Simulation summary

crystal & symmetry & case & theory & remark & result & experiment \\
\hline
rhombohedral ordered Mg0.5Hg0.5S & R3m & at 4 GPa & PBEsol0 & - & theoretical E_g^dir 2.431 eV & - \\
Zn3Ge3P3Sb2As & Cm & - & SG4 & - & E_f -0.05 eV atom⁻¹ & - \\
tetragonal AsDy2O2 & I4/mmm & - & PBEsol & - & E_f -2.64 eV atom⁻¹ & - \\
tetragonal BaO3Zr & I4/mcm & +4.5% shear strain between [110] and [001] & r2SCAN & - & static dielectric constant 51.2 & unstrained BaO3Zr (cubic perovskite, Pm-3m): static permittivity 40 (ceramic, 10 K, dielectric spectroscopy) \\
trigonal InSiTe3 & P-31m & +2.4% biaxial strain in the (0001) plane & HSE06+D3 & - & theoretical bandgap 1.00 eV & - \\
monoclinic ordered In2.5Ga0.5AsBi2 & C2 & - & vdW-DF2 & - & volume per atom 38.9 Å^3/atom & - \\
rhombohedral ordered Mg0.5Cd0.25Zn0.25Te & R3m & - & PBEsol & doubtful & direction-averaged optical dielectric constant 7.183; zero-frequency electronic refractive index (directional average) 2.680 & - \\
tetragonal NbRh6V & P4/mmm & - & PET-MAD-S 1.6 (machine-learned potential) & - & C44 169.3 GPa; ν_H 0.262; polycrystalline longitudinal sound velocity 6.050 km s⁻¹; aggregate shear-wave velocity V_S 3.436 km s⁻¹; Debye temperature from elastic constants 472.4 K & - \\
trigonal Cl6CsGaSr & P312 & - & r2SCAN+SOC & - & E_f -2.02 eV atom⁻¹ & - \\
cubic C4CuGaN4 & P-43m & - & LDA & - & direction-averaged optical dielectric constant 2.956; zero-frequency electronic refractive index (directional average) 1.719; birefringence (n_e − n_o) 0.000 & - \\
monoclinic Ag2GeHgS2Te2 & C2 & -3% uniaxial strain along [010] & optB86b-vdW & doubtful: the gap is so narrow that the bands may be crossed or inverted & theoretical E_g^dir 0.139 eV & - \\
tetragonal InN4Sc2Y & P-42m & - & mTASK & - & m_e* 0.31 m₀ & - \\